Sc<sub>2</sub>Bi (#139) by r²SCAN -> B<sub>0</sub> 62 GPa
Mg<sub>3</sub>TeS<sub>2</sub> (#36) by r²SCAN+rVV10 -> cell volume per atom 25.6 Å^3/atom
ZnTiN<sub>2</sub> (#186) by r²SCAN -> mass density 5.53 g/cc, energy above the convex hull of competing phases 52 meV per atom, E<sub>coh</sub> per atom 4.95 eV atom⁻¹
KEuCr<sub>2</sub>O<sub>6</sub> (#123) by r²SCAN -> largest atomic magnetic moment 6.13 μB, net magnetization 0.00 T, unsigned degree of spin polarisation at E<sub>F</sub> 0.0 %, magnetic energy difference ΔE = E<sub>other</sub> − E<sub>FM</sub> (lowest-energy other order) -29 meV per magnetic atom
Li<sub>2</sub>GeO<sub>3</sub> (#36) by PBE -> mass density 3.38 g/cc, energy above the convex hull of competing phases -40 meV per atom, E<sub>coh</sub> per atom 4.69 eV atom⁻¹; vs observed: density 3.5 g/cm³ (single crystal, 293 K, ultrasonic velocity)
Ag<sub>3</sub>CuF<sub>6</sub> (#14) by r²SCAN -> net spin moment 0.00 μ_B/atom
tetragonal Cu₄NiSe₄Ti (I-4) by r²SCAN+rVV10 -> heat of formation -0.37 eV atom⁻¹
CrCuAlSi (#129) by r²SCAN -> mass density 5.70 g/cc, energy above the convex hull of competing phases 136 meV per atom, E<sub>coh</sub> per atom 4.02 eV atom⁻¹
HfCoSn (F-43m) by r²SCAN -> heat of formation -0.35 eV atom⁻¹
AgZnF<sub>3</sub> (#123) by r²SCAN+U -> net spin moment 0.00 μ_B/atom
CsFeF6 (R-3) by r²SCAN -> mass density 3.78 g/cc, energy above the convex hull of competing phases -132 meV per atom, E<sub>coh</sub> per atom 3.73 eV atom⁻¹
2H-GdI<sub>2</sub> by r²SCAN+rVV10 -> net spin moment 0.00 μ_B/atom; vs observed: saturation moment per atom 2.443 μB (powder, magnetisation)
SrNiOsO6 (P312) by r²SCAN+U -> heat of formation -1.66 eV atom⁻¹
CsBiCl<sub>6</sub> (#148) by r²SCAN+rVV10 -> mass density 3.88 g/cc, energy above the convex hull of competing phases 82 meV per atom, E<sub>coh</sub> per atom 2.62 eV atom⁻¹
ZrTiC<sub>2</sub> (#166) by r²SCAN -> mass density 5.83 g/cc, energy above the convex hull of competing phases 64 meV per atom, E<sub>coh</sub> per atom 7.33 eV atom⁻¹, total density of states (TDOS) at E<sub>F</sub> 0.13 per eV per atom
CsLu<sub>3</sub>F<sub>10</sub> (#187) by r²SCAN -> net spin moment 0.00 μ_B/atom
tetragonal Cu₂S₄TiZn (I-42m) by r²SCAN -> cell volume per atom 18.8 Å^3/atom
Zr<sub>2</sub>NBr<sub>2</sub> (#164) by rev-vdW-DF2 -> cell volume per atom 19.6 Å^3/atom
Fe<sub>3</sub>S<sub>4</sub> (#227) by PBE -> largest atomic magnetic moment 1.88 μB, net magnetization 0.22 T, unsigned degree of spin polarisation at E<sub>F</sub> 47 %; vs observed: ordered moment 3 μB (for Fe, 10 K, neutron powder diffraction), saturation moment per atom 0.4843 μB (powder, 10 K, magnetometry)
Cs2NiF4 (I4/mmm) by r²SCAN -> heat of formation -2.69 eV atom⁻¹
Li2B4O7 (C2) by PBE -> cell volume per atom 7.4 Å^3/atom; vs observed: Li2B4O7 (I41cd): volume 8.89 Å³/atom (diffraction)
Ti<sub>2</sub>Fe<sub>5</sub> (#191) by PBE -> heat of formation -0.15 eV atom⁻¹
Rb<sub>2</sub>O<sub>2</sub> (#171) by r²SCAN -> net spin moment 0.00 μ_B/atom
Pt3AgZn4 (I4/mmm) by r²SCAN -> heat of formation -0.49 eV atom⁻¹
Y<sub>3</sub>FeCd<sub>3</sub>Sb<sub>2</sub> (#189) by PBE -> cell volume per atom 24.1 Å^3/atom
Mg<sub>2</sub>CoH<sub>5</sub> (#129) by r²SCAN+rVV10 -> cell volume per atom 7.9 Å^3/atom
CdZnI<sub>4</sub> (#6) by r²SCAN+rVV10 -> mass density 5.31 g/cc, energy above the convex hull of competing phases 50 meV per atom, E<sub>coh</sub> per atom 2.11 eV atom⁻¹
wurtz-stannite Cu<sub>2</sub>CdSiS<sub>4</sub> by PBE -> cell volume per atom 19.6 Å^3/atom; vs observed: volume 19.24 Å³/atom (diffraction)
KMn<sub>3</sub>AsSe<sub>2</sub> (#71), transition: Néel by r²SCAN linear response, Monte Carlo -> T_N (linear response) 490 K
Ta<sub>3</sub>Ni<sub>4</sub>Si<sub>4</sub> (#71) by PBE -> mass density 10.10 g/cc, energy above the convex hull of competing phases 73 meV per atom, E<sub>coh</sub> per atom 6.19 eV atom⁻¹, total density of states (TDOS) at E<sub>F</sub> 0.81 per eV per atom
SnGe<sub>8</sub>Si (#8), without spin polarization by r²SCAN -> heat of formation 0.03 eV atom⁻¹
YSeBr (Pmmn) by r²SCAN+rVV10 -> cell volume per atom 30.6 Å^3/atom